Computed values

## cubic SiSe<sub>2</sub> in Pa-3, #205
DFT-r2SCAN results
mass density: 5.281 g cm⁻³
average nearest-neighbour interatomic distance: 2.521 Å
unit cell dimension a: 6.162 Å
mean bond length between the Si site and its 6 nearest neighbours: 2.521 Å
measured: SiSe2 (Ibam): density 3.65 g/cm³

## cubic Hg<sub>3</sub>PtSn<sub>8</sub> in Pm-3m, #221
MS1 results
cell volume per atom: 26.7 Å^3/atom

## hexagonal BaPtGa in P6<sub>3</sub>/mmc, #194, using the SrPtGa cell parameters
MS2 results
D(E) averaged from about 0.2 eV below to about 0.2 eV above E<sub>F</sub>: 0.594 states/eV per atom

## rhombohedral AlBP<sub>2</sub> in R3m, #160, +2.4% [1-100]/[0001] shear strain
DFT-PBEsol results
strain-induced change in total energy: 1.704 meV per atom
shear stress component: 1.428 GPa

## rhombohedral Ga<sub>5</sub>Al<sub>2</sub>As<sub>4</sub>Sb<sub>3</sub> in R3m, #160, under biaxial strain of -0.5% in the (10-10) plane
SevenNet-0 (machine-learned potential) results
remark: without LO-TO splitting
highest optical phonon frequency at Γ: 327 cm^-1

## tetragonal SrAgSi<sub>3</sub> in I4mm, #107
DFT-r2SCAN results
lowest zone-centre optic mode frequency (negative when imaginary): 104.0 cm^-1

## orthorhombic WTiSiGe<sub>3</sub> in Amm2, #38
DFT-PBEsol results
polycrystalline longitudinal sound velocity: 6.154 km/s
polycrystalline shear wave velocity: 3.819 km/s
Debye characteristic temperature from elastic data: 510.9 K

## NbRuMo2 in P4/mmm
DFT-r2SCAN results
D(E) averaged from about 0.2 eV below to about 0.2 eV above E<sub>F</sub>: 1.042 states/eV per atom
average Fermi velocity: 3.881 10⁵ m/s

## rhombohedral ordered Ba<sub>0.5</sub>Sr<sub>0.5</sub>SO<sub>4</sub> in R-3, #148, at p = 10 GPa
PET-MAD-S 1.6+D3(BJ) (machine-learned potential) results
cell volume per atom: 12.5 Å^3/atom

## orthorhombic Cu<sub>2</sub>GeTe<sub>3</sub> in Imm2, #44, -2.25% uniaxial deformation along [001]
r²SCAN-L results
D(E) averaged from about 0.2 eV below to about 0.2 eV above E<sub>F</sub>: 0.181 states/eV per atom

## monoclinic LuOF
r²SCAN50+SOC results
computed bandgap energy: 9.70 eV

## galena (PbS) in Fm-3m
DFT (LDA) results
cell volume per atom: 25.0 Å^3/atom
measured: volume 25.86 Å³/atom (120 K, diffraction)